Calculated properties

We ran r2SCAN on CrAu$_{5}$ (Cmmm, no. 65) and found that its density of states within about 0.4 eV of the Fermi level is 0.354 states/eV per atom, its spin polarisation near the Fermi level is 10.88 % and its largest spin moment on one atom is 3.949 μB. We ran WC on YCu$_{3}$P$_{2}$ (P$\bar{3}$m1, no. 164) and found that its density of states within about 0.4 eV of the Fermi level is 0.109 states/eV per atom. When hexagonal TaB$_{2}$ is calculated with r2SCAN, the density of states within about 0.4 eV of the Fermi level is 0.321 states/eV per atom, the shear modulus (Hill average) is 211.4 GPa, the Young's modulus (Hill average) is 518.8 GPa, the elastic constant C11 is 626.5 GPa, the elastic constant C12 is 150.5 GPa and the elastic constant C13 is 208.2 GPa. As measured, it has a shear modulus of 228 GPa (powder) and a Young's modulus of 478 GPa (ceramic, 298 K, extrapolated to zero porosity). We ran HSE06 on BaEuZn$_{4}$Si$_{3}$Ge (Amm2, no. 38) (1/1 superlattice) (remark: doubtful) and found that its density of states within about 0.4 eV of the Fermi level is 0.157 states/eV per atom. When UAsS (P4/nmm, no. 129) is calculated with HSE06, the density of states within about 0.4 eV of the Fermi level is 0.392 states/eV per atom, the spin polarisation near the Fermi level is 57.78 % and the largest spin moment on one atom is 2.285 μB. In the lab, it shows an ordered moment of 1.2 μB (ZrSiS type, for U). When L12 Ni$_{3}$Sn is calculated with LDA, the density of states within about 0.4 eV of the Fermi level is 0.865 states/eV per atom. When Ti$_{2}$Rh (I4/mmm, no. 139) is calculated with PBEsol, the density of states within about 0.4 eV of the Fermi level is 0.631 states/eV per atom. When 1T-LiTiS$_{2}$ (P$\bar{3}$m1, no. 164) is calculated with HSE06, the density of states within about 0.4 eV of the Fermi level is 0.377 states/eV per atom. When MnMoCo$_{2}$Ni$_{4}$ (P4/mmm, no. 123) (1/1 superlattice) is calculated with LDA, the density of states within about 0.4 eV of the Fermi level is 1.118 states/eV per atom, the spin polarisation near the Fermi level is 19.32 % and the largest spin moment on one atom is 2.835 μB. We ran r2SCAN+SOC on CuAgAlFeS4 (P2) (2 + 2 superlattice) (remark: not the ground state) and found that its density of states within about 0.4 eV of the Fermi level is 0.234 states/eV per atom, its largest spin moment on one atom is 3.639 μB and its largest orbital moment on one atom, in size is 0.034 μB. When ordered TaPtSi$_{0.25}$Ge$_{0.75}$ (Pm, no. 6) is calculated with r2SCAN, the density of states within about 0.4 eV of the Fermi level is 0.457 states/eV per atom. We ran BEEF-vdW on Ti$_{2}$C (I4$_{1}$/amd, no. 141) and found that its density of states within about 0.4 eV of the Fermi level is 0.789 states/eV per atom.